Calculated properties

When TaZrS₄ in No. 10 is calculated with PBE+D3(BJ), the calculated band gap is 0.00 eV.

We ran HSE06@PBE on GeSnSi2O8 in P2/m and found that its calculated band gap is 4.44 eV.

When TiSi₃O₈ in No. 156 is calculated with DFT (PBE), the calculated band gap is 4.27 eV.

When an atomically thin sheet of SnSSe in No. 12 (3 layers) is calculated with PBE0@PBE, the calculated band gap is 2.33 eV. When SnSSe (alloy, P-3m1) is measured, the band gap is 1.59 eV (nanostructure, diffuse reflectance).

We ran DFT (r2SCAN) on TiTaC in No. 74 and found that its calculated band gap is 0.00 eV.

We ran DFT (r2SCAN) on Ca3MgF8 in Pm-3m and found that its calculated band gap is 7.16 eV.

We ran DFT (PBE) on Al₈PAs₇ in No. 8 and found that its calculated band gap is 1.48 eV.

We ran hybrid DFT (HSE06) on Zr₄PtPd₃Si₂Ge₂ in No. 6 and found that its calculated band gap is 0.00 eV.